InSrPb2O6 (Fm-3m, no. 225) by DFT (r2SCAN) (remark: doubtful: it includes the strain energy of another functional's geometry) => heat of formation -1.0 eV atom⁻¹
AgZr2 (I4/mmm, no. 139) by optB88-vdW => heat of formation -0.1 eV atom⁻¹
PbIr (R-3m, no. 166) by DFT-PBEsol => heat of formation 0.6 eV atom⁻¹
Fe2PbLiF9 (C2/c, no. 15) by PBE+U => heat of formation -2.8 eV atom⁻¹
RuMoN2 (P63/mmc, no. 194) by DFT-PBEsol => heat of formation -0.1 eV atom⁻¹
Ni3TeO6 (R3) by DFT-PBEsol (remark: not the ground state) => heat of formation -0.8 eV atom⁻¹; vs experiment: formation enthalpy = -1265 kJ/mol (powder, 298 K, transpiration vapour pressure)
WSnSe4 (P2/m, no. 10) by DFT (LDA) => heat of formation -0.3 eV atom⁻¹
NbBiO4 (P-4m2, no. 115) by DFT-PBEsol => heat of formation -2.0 eV atom⁻¹
TiZrSr2O6 (P4/mmm, no. 123) by TPSS => heat of formation -3.2 eV atom⁻¹
Ga5SbSe2Te7 (P3m1, no. 156) by rVV10 => heat of formation -0.2 eV atom⁻¹
Pb2Si3C4Ge (R3m, no. 160) by rev-vdW-DF2 => heat of formation 0.5 eV atom⁻¹
TiZrHf2O8 (P-4m2, no. 115) by DFT (r2SCAN) (remark: doubtful: it includes the strain energy of another functional's geometry) => heat of formation -3.7 eV atom⁻¹
Mn2SeTe (P-4m2) by DFT-PBE (remark: not the ground state; doubtful: it includes the strain energy of another functional's geometry) => heat of formation -0.1 eV atom⁻¹
AlScCu2O4 (P2/m, no. 10) by SevenNet-l3i5+D3(BJ) (machine-learned potential) => heat of formation -2.2 eV atom⁻¹
AlLuGa2O6 (R3, no. 146) by DFT-PBEsol => heat of formation -2.7 eV atom⁻¹
ordered Ge0.125Si0.875C (R3m, no. 160) by SevenNet-0 (machine-learned potential) => heat of formation -0.2 eV atom⁻¹